Compound & Space group & Case & experimental value & Theory & Remark & Highest-frequency Γ mode without LO–TO splitting [1/cm] \\
\hline
chromium tetraboride & Immm & under biaxial strain of -1.6% in the (001) plane & - & DFT (r2SCAN) & without LO-TO splitting & 975 \\
CGe2Si2Zr & Imm2 & +3% (100) biaxial strain, out-of-plane dimension fixed & - & PET-OMat-S (machine-learned potential) & without LO-TO splitting & 697 \\
L12 AgPt3 & Pm-3m & +2.4% (001) biaxial strain, out-of-plane dimension fixed & - & hybrid DFT (HSE06) & without LO-TO splitting & 182 \\
AlBeGaSe4 & I-4 & +1.6% (001) biaxial strain, out-of-plane dimension fixed & - & DFT (PBEsol) & without LO-TO splitting & 480 \\
NbTiVW & F-43m & under biaxial strain of -1.5% in the (001) plane & - & PET-OMAD-S (machine-learned potential) & without LO-TO splitting & 271 \\
AlPTeZn & R3m & - & - & PET-OMat-S (machine-learned potential) & without LO-TO splitting & 383 \\
A15 Ta3Au & Pm-3n & - & - & MACE-MPA-0 (machine-learned potential) & without LO-TO splitting & 88 \\
Au3Cu5 & Cmmm & - & - & MACE-MPA-0 (machine-learned potential) & without LO-TO splitting & 195 \\
CsAcTeSe & R3m & - & - & DFT (PBEsol) & without LO-TO splitting & 130 \\
MoSnW & I4/mmm & external pressure of 4.5 GPa & - & SevenNet-0 (machine-learned potential) & without LO-TO splitting & 193 \\
Cd3PbS2Te2 & P3m1 & cell parameters taken from HgCd3S2Te2 & - & DFT (PBEsol) & without LO-TO splitting & 274 \\
NNbO2Sr & I4cm & uniaxial ε_[110] = +1%, ε⊥ = 0 & - & DFT (r2SCAN) & without LO-TO splitting & 927 \\
GaIn3As4 & Pmn21 & - & - & DFT (PBEsol) & without LO-TO splitting & 244 \\
CoGa2Ru & P4/mmm & - & - & PET-OMat-S (machine-learned potential) & without LO-TO splitting & 270 \\
Al3CaFe2 & P4/mmm & +3.38% [110]/[001] shear strain & - & DFT (r2SCAN) & without LO-TO splitting & 367 \\
calcium difluoride & Fm-3m & -2.25% axial strain in the [111] direction & unstrained CaF2 (fluorite, Fm-3m): highest zone-centre phonon = 323 cm⁻¹ (single crystal, 300 K, Raman spectroscopy) & DFT (r2SCAN) & without LO-TO splitting & 339 \\
iron thiochromite & C2/m & under biaxial strain of -2.4% in the (001) plane & unstrained FeCr2S4 (cubic spinel, Fd-3m): highest zone-centre phonon = 380 cm⁻¹ (single crystal, FIR reflectivity) & DFT (PBEsol) & without LO-TO splitting & 464 \\
GaInLaY & P4mm & - & - & DFT (PBEsol) & without LO-TO splitting & 147 \\
MgNb2Rh3 & P4/mmm & - & - & DFT (PBEsol) & without LO-TO splitting & 297 \\
C3NbTa2Ti3 & P3m1 & - & - & DFT (PBEsol) & without LO-TO splitting & 645 \\
Ca2FP & Pmmn & under biaxial strain of +1% in the (001) plane & - & PBEsol+D3 & without LO-TO splitting & 351 \\
Y3AlC & Pm-3m & - & - & PET-OMAD-S (machine-learned potential) & without LO-TO splitting & 346 \\
rock-salt indium monoarsenide & Fm-3m & -3% axial strain in the [110] direction & unstrained InAs (F-43m): highest zone-centre phonon = 214.8 cm⁻¹ & hybrid DFT (HSE06) & without LO-TO splitting & 124 \\
Ta2VMoGa2 & P-4m2 & on the lattice of Hf2VMoGa2 & - & PET-OMat-S (machine-learned potential) & without LO-TO splitting & 250 \\
LaPdMnGe2 & I-4m2 & at 5 GPa & - & MACE-MPA-0 (machine-learned potential) & without LO-TO splitting & 218 \\
Zr2TaNbGe2 & Immm & +3% biaxial strain in the (001) plane & - & DFT (PBEsol) & without LO-TO splitting & 246 \\
P2O2S & P-3m1 & - & - & DFT (PBEsol) & without LO-TO splitting & 1114 \\
MoNi2 & Fd-3m & on the lattice of NbNi2 & - & hybrid DFT (HSE06) & doubtful; without LO-TO splitting & 418 \\
IN3Sr & P21/m & - & - & r2SCAN+D3(BJ) & without LO-TO splitting & 2143 \\
AgAl4Au4Sr2Zn & C2/m & external pressure of 1 GPa & - & DFT (r2SCAN) & without LO-TO splitting & 306 \\
Ag4PdSc & F-43m & - & - & MACE-MPA-0 (machine-learned potential) & without LO-TO splitting & 268 \\
beta-MoGe2 & I4/mmm & - & - & PET-MAD-S 1.6 (machine-learned potential) & without LO-TO splitting & 252 \\